DFT results

GGA-PBE run on NbSnS4 (P2/m), neutral S vacancy (next to 2 Nb and 1 Sn), 24-atom cell finished: density of states within about 0.4 eV of the Fermi level = 0.338 states/eV per atom
MACE-MPA-0 (machine-learned potential) run on NiSbS (P213), neutral S-on-Sb antisite, 24-atom cell, from the pure elements finished: defect formation energy = 0.75 eV
PBE+D3(BJ) run on WMoS2Se2 (Cm) finished: lattice constant a = 12.63 Å, lattice constant b = 3.222 Å, lattice constant c = 5.573 Å, density = 7.449 g/cm³, mean distance to the nearest neighbour = 2.442 Å, β of the conventional cell = 99.26 °
GGA-PBEsol run on GaInSbAs (11-20) (P3m1, trigonal), 8.6 Å film finished: computed band gap = 1.00 eV
GGA-PBEsol run on carobbiite (KF), (001) face, 8.1 Å film (remark: doubtful) finished: computed band gap = 5.95 eV [experiment: bulk KF (Fm-3m): optical gap = 9.8 eV (lowest absorption peak)]
rSCAN run on MoSi3C4 (P3m1, trigonal) finished: density of states within about 0.4 eV of the Fermi level = 0.214 states/eV per atom
r2SCAN meta-GGA run on InGa3AlBP6 (P1), Ge substituting for P (site 5 of 6), 1 in 24 finished: computed widest gap near the Fermi level = 1.230 eV, computed gap between filled and empty levels = 0.000 eV
HSE06@PBE run on GeSiN2O (010) (Cc, monoclinic), 8.6 Å film finished: computed smallest direct gap = 3.644 eV
GGA-PBE run on MoN (P6_3/mmc, hexagonal), neutral missing Mo atom (site 1 of 2), 32-atom cell, Mo-rich (remark: doubtful: it includes the strain energy of another functional's geometry) finished: defect formation energy = 0.94 eV
rVV10 run on GeBi2Te4 (R-3m, rhombohedral) finished: lattice constant a = 4.434 Å, lattice constant c = 41.83 Å [experiment: a = 4.28, c = 39.2 Å (diffraction)]
DFT-LDA run on CdSnAs2 (R-3m), (11-20) surface, 4.0 Å film finished: ionization potential = 5.11 eV
WC run on CoMn (11-20) (P-6m2, hexagonal), 6.1 Å film (remark: doubtful) finished: density of states within about 0.2 eV of the Fermi level = 1.956 states/eV per atom
MACE-MPA-0 (machine-learned potential) run on Pb2SnCs3Br9 (P-3m1, trigonal) finished: volume = 42.7 Å³ per atom
PET-OMat-S (machine-learned potential) run on BeLiAs (P4/nmm, tetragonal), neutral missing Li atom, 48-atom cell, from the pure elements finished: defect formation energy = 1.21 eV
HSE06@PBE run on BiNbLi2O6 (11-20) (R-3, rhombohedral), 10.5 Å film finished: computed band gap = 2.19 eV
PET-OMat-S+D3(BJ) (machine-learned potential) run on ZnGeN2 (R3m, rhombohedral) finished: shear modulus (Hill average) = 79.05 GPa, Young's modulus (Hill average) = 201.5 GPa, elastic constant C11 = 274.6 GPa, elastic constant C12 = 99.52 GPa, elastic constant C13 = 72.65 GPa, elastic constant C33 = 301.4 GPa
MACE-MPA-0 (machine-learned potential) run on YCeAg2Se4 (C2/m, monoclinic), neutral missing Ce atom, 32-atom cell, from the pure elements finished: defect formation energy = 3.58 eV
PBE+D3 run on InSb3Te6 (Cm, monoclinic) finished: density of states within about 0.4 eV of the Fermi level = 0.221 states/eV per atom
GGA-PBEsol run on Sn3SSe5, ultrathin sheet (remark: doubtful) finished: ionization potential = 5.95 eV
GGA-PBE run on ordered InP0.8As0.2 (100) (Imm2, orthorhombic), 4.2 Å film finished: electron affinity = 3.56 eV
rev-vdW-DF2 run on WGeSi (110) (I4mm, tetragonal), 4.6 Å film (remark: doubtful: it includes the strain energy of another functional's geometry) finished: surface energy = 2.04 J/m²
RPBE run on zabuyelite (Li2CO3) (C2/c, monoclinic), neutral missing Li atom, 36-atom cell, from the pure elements (remark: doubtful: it includes the strain energy of another functional's geometry) finished: defect formation energy = 4.49 eV
DFT-LDA run on AlGaNAs (11-20) (P3m1, trigonal), 5.3 Å film finished: ionization potential = 5.15 eV
rSCAN run on zinc-blende AlP (F-43m), (110) surface, 9.7 Å film (remark: doubtful: it includes the strain energy of another functional's geometry) finished: surface energy = 1.04 J/m²